{"formula": "Li2MnOS", "sg": "No. 24", "xc": "HSE06 hybrid DFT", "calculated smallest direct gap [eV]": 3.15}
{"formula": "TiTaMoO6", "sg": "P-31m", "xc": "r2SCAN+U", "enthalpy of formation [eV/atom]": -2.87}
{"formula": "fluorite-type CoH2", "xc": "r2SCAN meta-GGA", "largest local moment [μ_B]": 1.32, "spontaneous magnetization [T]": 0.00, "spin polarization ratio at the Fermi energy (absolute value) [%]": 0.0, "energy change from FM to the most stable non-FM ordering [meV per magnetic atom]": -73}
{"formula": "CaYb2Mg3Si3", "sg": "No. 38", "xc": "r2SCAN meta-GGA", "magnetic moment [μB/atom]": 0.00}
{"formula": "NiZn2Ga2", "sg": "No. 69", "xc": "r2SCAN meta-GGA", "cell volume per atom [Å^3/atom]": 16.5}
{"formula": "wurtzite CoO", "sg": "No. 186", "xc": "r2SCAN meta-GGA", "calculated smallest direct gap [eV]": 0.52}
{"formula": "Cs2TlSrBr5", "sg": "No. 5", "xc": "r2SCAN meta-GGA", "cell volume per atom [Å^3/atom]": 42.1}
{"formula": "MoSe2", "sg": "No. 194", "experiment": "formation enthalpy = -234.2 kJ/mol (powder, 298.15 K, fluorine-combustion calorimetry)", "xc": "HSE06+D3", "enthalpy of formation [eV/atom]": -0.76}
{"formula": "NASICON-type SrZr4(PO4)6", "xc": "diffusion Monte Carlo on cohesion (with LDA's fixed nodes, against r2SCAN)", "ΔE_coh (DMC − DFT) [eV/atom]": -0.11}
{"formula": "LaAl", "sg": "No. 63", "xc": "r2SCAN meta-GGA", "density ρ [g cm⁻³]": 4.60, "energy relative to competing phases [meV per atom]": 56, "cohesive energy (E_coh) [eV/atom]": 4.17, "electronic DOS g(EF) [per eV per atom]": 0.77}
{"formula": "L21 Co2HfAl", "xc": "r2SCAN meta-GGA", "enthalpy of formation [eV/atom]": -0.55}
{"formula": "FeOCl", "sg": "P42/m", "xc": "r2SCAN+rVV10", "energy change from FM to the most stable non-FM ordering [meV per magnetic atom]": -325}
{"formula": "Hf2BTe2", "sg": "No. 166", "xc": "r2SCAN+rVV10", "calculated energy band gap [eV]": 0.00}
{"formula": "TlMgAlBr7", "sg": "P-3", "xc": "r2SCAN+rVV10", "magnetic moment [μB/atom]": 0.00}
{"formula": "LiFeSiO4", "sg": "Imma", "xc": "r2SCAN meta-GGA", "magnetic moment [μB/atom]": 0.00}
{"formula": "ordered Na0.4Li0.6BO2", "sg": "No. 82", "xc": "r2SCAN meta-GGA", "enthalpy of formation [eV/atom]": -2.44}
{"formula": "BaZn(CO3)F2", "sg": "No. 176", "xc": "r2SCAN+rVV10", "calculated energy band gap [eV]": 5.81}
{"formula": "LaAg3F12", "sg": "No. 204", "xc": "r2SCAN meta-GGA", "cell volume per atom [Å^3/atom]": 12.9}
{"formula": "RbCuFeF7", "sg": "Cm", "xc": "r2SCAN+U", "enthalpy of formation [eV/atom]": -2.38}
{"formula": "YNbSe2Br5", "sg": "No. 22", "xc": "r2SCAN+D4", "magnetic moment [μB/atom]": 0.00}
{"formula": "Rb2TlAl3F12", "sg": "R-3m", "case": "no spin", "xc": "r2SCAN meta-GGA", "cell volume per atom [Å^3/atom]": 14.7}
{"formula": "Li6ZnON2", "sg": "No. 166", "xc": "HSE06 hybrid DFT", "magnetic moment [μB/atom]": 0.00}
{"formula": "Rb2Pt", "sg": "No. 194", "xc": "r2SCAN+rVV10", "enthalpy of formation [eV/atom]": 0.03}
{"formula": "RhCu2", "sg": "P-3m1", "case": "no spin", "xc": "r2SCAN meta-GGA", "enthalpy of formation [eV/atom]": 0.04}